Simulation summary

At the r2SCAN+D3(BJ) level, Ta2HfSnSe8 in #12 shows an atomic volume of 24.7 Å³ per atom.
At the r²SCAN level, Pd4Mg3Al in I4/mmm shows an atomic volume of 15.3 Å³ per atom.
At the PET-OMat-S (machine-learned potential) level, Hg2SSe in P-4m2 shows an atomic volume of 28.9 Å³ per atom.
According to TPSS, Sc2AgSn in #225 has an atomic volume of 21.0 Å³ per atom.
According to HSE06+D3(BJ), ZrSn2S4Se2 in #156 (at 3 GPa) has an atomic volume of 21.1 Å³ per atom.
According to HSE06, TaNbCo4Al6 in #139 (+1% biaxial strain in the (100) plane) has an atomic volume of 13.0 Å³ per atom.
At the MACE-MPA-0 (machine-learned potential) level, Ti8Ni2AgPd in #139 shows an atomic volume of 15.7 Å³ per atom.
At the PET-OMat-S (machine-learned potential) level, Hf2SnSb3 in P-4m2 shows an atomic volume of 24.2 Å³ per atom.
At the PET-OMAD-S (machine-learned potential) level, K4SSe in R-3m shows an atomic volume of 34.8 Å³ per atom.
According to r²SCAN, Li2SiS3 in #9 has an atomic volume of 19.5 Å³ per atom.
According to MACE-MPA-0 (machine-learned potential), CaCdAsH in #186 (+1.5% uniaxial strain along [11-20]) has an atomic volume of 20.8 Å³ per atom.
According to r²SCAN, MgBeSn2P2As2 in #1 has an atomic volume of 23.5 Å³ per atom.
According to r²SCAN, LiCuTe in #216 has an atomic volume of 20.0 Å³ per atom.
According to r²SCAN, SrMgIn2 in #225 has an atomic volume of 27.6 Å³ per atom.
At the WC level, NbRu2Pt in #123 shows an atomic volume of 14.6 Å³ per atom.
At the MACE-MPA-0+D3(BJ) (machine-learned potential) level, Cd2Zn3S3Se2 in #44 (+2% biaxial strain in the (010) plane) shows an atomic volume of 23.5 Å³ per atom.
According to HSE06, Zr4NiCu in #65 has an atomic volume of 19.0 Å³ per atom.
According to PET-OMat-S (machine-learned potential), scheelite-type ScVO4 in I41/a (-1.5% biaxial strain in the (001) plane) has an atomic volume of 10.7 Å³ per atom. In the lab, unstrained ScVO4 (I41/amd) shows a volume of 11.79 Å³/atom (296 K, diffraction).
According to r²SCAN, Cd2Hg2SeTe3 in #160 has an atomic volume of 33.7 Å³ per atom.
At the r2SCAN+SOC level, Lu2Ti2O7 in #12 (+1.5% uniaxial strain along [001]) shows an atomic volume of 14.2 Å³ per atom.
According to HSE12, Rb2TeBr3Cl3 in #8 has an atomic volume of 34.8 Å³ per atom.
At the r²SCAN level, Rb2NaInF6 in #225 shows an atomic volume of 16.2 Å³ per atom.
At the EAM (force field) level, Pt3Au2 in #164 (+2% biaxial strain in the (11-20) plane) shows an atomic volume of 16.9 Å³ per atom.
According to HSE06, HgPbS2 in #115 (at 2 GPa) has an atomic volume of 29.4 Å³ per atom.
According to PET-OMAD-S (machine-learned potential), Ge3TiO8 in Pmmm has an atomic volume of 9.7 Å³ per atom.
According to PET-OMat-S (machine-learned potential), ZrTi2Pt3Si3 in #156 has an atomic volume of 17.8 Å³ per atom.
At the PET-MAD-S 1.6 (machine-learned potential) level, RbAgInF6 in #5 shows an atomic volume of 19.5 Å³ per atom.
According to SevenNet-l3i5+D3(BJ) (machine-learned potential), K2Na2SnO4 in #12 has an atomic volume of 16.0 Å³ per atom.
According to PET-OMAD-S (machine-learned potential), rock-salt SnSe (+2.4% uniaxial strain along [110]) has an atomic volume of 26.4 Å³ per atom. In the lab, unstrained SnSe (Fm-3m) shows a volume of 27.27 Å³/atom (diffraction).
According to rMS-RPBEl, L12 ZrIr3 in #221 has an atomic volume of 15.3 Å³ per atom. When ZrIr3 (Pm-3m) is measured, the volume is 15.33 Å³/atom (diffraction).
At the HSE06 level, Al5P2AsN2 in #119 (at 3 GPa) shows an atomic volume of 15.6 Å³ per atom.
According to HSE06, HfW2C2 in #12 has an atomic volume of 12.2 Å³ per atom.